Pb$_2$SnGeAs$_4$ (I$\bar{4}$) by PET-MAD-S 1.6 (machine-learned potential) -> lowest q = 0 optical phonon frequency ν$_{opt}$ (minus sign if imaginary) 22.63 cm⁻¹
AlHfIr$_2$ (Fm$\bar{3}$m), on the lattice of MgHfIr2 by HSE06 hybrid DFT -> calculated VBM–CBM gap 0.00 eV
Ru$_2$RhAl$_3$ (P4/mmm) by optB88-vdW -> E$_f$ -0.81 eV per atom
InAl$_2$NP$_2$ (I$\bar{4}$m2), +1.5% shear strain between [100] and [001] by mTASK -> calculated VBM–CBM gap 1.20 eV
YMnF$_6$ (Fm$\bar{3}$m) by DFT-LDA -> E$_f$ -3.35 eV per atom
Mg$_3$ZnAg$_2$ (P4/mmm) by r2SCAN meta-GGA -> ρλ product along [001] 11.57 10⁻¹⁶ Ω m²
Mo$_2$CuAl (I4/mmm), on the lattice of V2CuAl by AM05 -> average DOS within approximately ±0.2 eV of the Fermi level 0.493 states/eV per atom, mean magnitude of the group velocity on the Fermi surface 5.619 10⁵ m/s
CoAl$_3$ (Cmcm) by TPSS -> average DOS within approximately ±0.2 eV of the Fermi level 0.448 states/eV per atom
AlB2N3 (Cmc21), at 4 GPa by r2SCAN meta-GGA -> largest B–ligand distance in the first coordination shell 1.633 Å, volumetric strain -1.322 %
BaZn2Ni (R-3m) by r2SCAN meta-GGA -> average DOS within approximately ±0.2 eV of the Fermi level 0.629 states/eV per atom, mean magnitude of the group velocity on the Fermi surface 4.706 10⁵ m/s, orientationally averaged unscreened plasma frequency 4.573 eV, ħω_p,ab 5.330 eV, Drude plasma frequency for light polarized along c 2.433 eV, bulk resistivity × MFP, directional mean 14.50 10⁻¹⁶ Ω m²
HfS$_2$ (R$\bar{3}$m), -1% uniaxial strain along [0001] by r2SCAN+D3(BJ) -> average volume per atom 22.5 Å³ per atom
Sn$_2$BO$_3$Br (P321) by DFT (PBEsol) -> elastic stiffness c13 17.25 GPa, elastic stiffness c33 39.92 GPa, elastic stiffness c44 15.78 GPa, Poisson's ratio ν$_H$ in the Hill approximation 0.301, longitudinal wave speed c$_L$ in a polycrystal 3.562 km s⁻¹, transverse sound velocity v$_t$ of the polycrystalline aggregate 1.900 km s⁻¹
HfLuB4 (Pmmm), on the lattice of HfZrB4 by r2SCAN meta-GGA -> ⟨d$_{NN}$⟩ 2.039 Å, average distance from the Lu site to its 12 nearest neighbors 2.541 Å
MgInBi (F$\bar{4}$3m) by DFT-LDA -> average volume per atom 27.6 Å³ per atom
LaScInN$_3$ (P2/m) by HSE06 hybrid DFT -> mass per unit volume 6.646 g/cm³, ⟨d$_{NN}$⟩ 2.326 Å, unit cell dimension a 6.038 Å, cell parameter along the b axis 3.435 Å, c-axis lattice parameter 8.209 Å, lattice angle β of the conventional cell 90.44 °
MgSnO$_3$ (P2$_1$/m), -1.5% biaxial strain in the (001) plane by MVS -> calculated minimum vertical band gap 2.624 eV
KCdClBr$_2$ (P2$_1$/m) by MACE-MPA-0 (machine-learned potential) (remark: doubtful: it relaxed to a cell whose proportions differ from the given one's by over 8%) -> E$_f$ -1.43 eV per atom
RbLiCdO$_2$ (C2/m), +1% biaxial strain in the (001) plane by r2SCAN meta-GGA -> calculated VBM–CBM gap 1.70 eV
BaNi$_2$P$_2$ (I4/mmm), +3.6% biaxial strain in the (001) plane by CHGNet 0.3.0 (machine-learned potential) -> lowest q = 0 optical phonon frequency ν$_{opt}$ (minus sign if imaginary) 61.60 cm⁻¹
CaTiPd$_2$ (P4/mmm), on the lattice of CaTiNi2 by r2SCAN meta-GGA (remark: doubtful) -> mean magnitude of the group velocity on the Fermi surface 3.276 10⁵ m/s
La$_2$ZnCd (Pmm2), on the lattice of La2ZnIn by BLYP -> calculated VBM–CBM gap 0.00 eV
Rb$_4$AuI$_3$ (Cmmm), at 2 GPa by r2SCAN+D4 -> calculated minimum vertical band gap 3.715 eV
In2GaPSb2 (P-4m2) by DFT (PBEsol) -> E$_f$ -0.10 eV per atom
PdPtF$_6$ (R$\bar{3}$) by SG4 -> average volume per atom 13.8 Å³ per atom; vs lab value: volume 13.11 Å³/atom (diffraction)